{"formula": "ScInN2", "sg": "C2/m", "case": "+1.6% (001) biaxial strain", "xc": "r2SCAN+rVV10", "electron effective mass m* [m_e]": 0.18}
{"formula": "rock-salt AgF", "sg": "Fm-3m", "xc": "PW91", "avg. Fermi velocity vF [10⁵ m/s]": 2.015}
{"formula": "MoNbWC3", "sg": "P3m1", "xc": "MACE-MPA-0 (machine-learned potential)", "V/N [Å³/atom]": 10.8}
{"formula": "Sc8AlInN10", "sg": "P2/m", "xc": "LDA", "remark": "doubtful: the gap is so narrow that the bands may be inverted", "hole effective mass mh* harmonically averaged over directions [m_e]": 0.700}
{"formula": "AlTaO4", "sg": "P-4m2", "xc": "r2SCAN", "theoretical direct band gap [eV]": 3.422}
{"formula": "CsSnClBr2", "sg": "P4/mmm", "xc": "PBE", "formation energy per atom [eV atom⁻¹]": -1.38}
{"formula": "cubic Si3N4", "xc": "PET-OMat-S (machine-learned potential)", "energy difference ΔE with respect to the P63/m phase [meV/atom]": 151.7}
{"formula": "LiBVO4", "sg": "Pnma", "xc": "PBE+U", "unit-cell edge length a [Å]": 9.121, "cell length b [Å]": 3.111, "length of lattice vector c [Å]": 9.399}
{"formula": "CoNiB2", "sg": "Amm2", "xc": "r2SCAN", "density of electronic states g(E) within roughly 0.2 eV on either side of the Fermi level [states/eV per atom]": 0.481, "avg. Fermi velocity vF [10⁵ m/s]": 3.606}
{"formula": "PbSi5N8", "sg": "I-4", "xc": "GFN1-xTB (tight binding)", "V/N [Å³/atom]": 11.3}
{"formula": "WSSe", "sg": "R3m", "xc": "GW (G0W0 from PBE)", "theoretical Eg [eV]": 1.15, "measured": "WSSe (R3m): optical gap = 1.84 eV (film, 1 layer, photoluminescence band centre)"}
{"formula": "SnV4Ge5", "sg": "I-4", "xc": "PET-OMAD-S (machine-learned potential)", "V/N [Å³/atom]": 17.6}
{"formula": "LiSi", "sg": "Immm", "xc": "PW91", "density of electronic states g(E) within roughly 0.2 eV on either side of the Fermi level [states/eV per atom]": 0.185, "avg. Fermi velocity vF [10⁵ m/s]": 6.567}
{"formula": "Ni3Au", "sg": "Pm-3m", "xc": "MACE-MPA-0 (machine-learned potential)", "formation energy per atom [eV atom⁻¹]": 0.10}
{"formula": "21R-SiC", "sg": "R3m", "case": "+3% uniaxial strain along [0001]", "xc": "non-SCC DFTB (tight binding)", "V/N [Å³/atom]": 10.8, "measured": "unstrained SiC (P3m1): volume = 10.35 Å³/atom (diffraction)"}
{"formula": "bridgmanite (MgSiO3)", "case": "+0.75% [100] uniaxial strain", "xc": "PBEsol", "electron effective mass m* [m_e]": 0.43}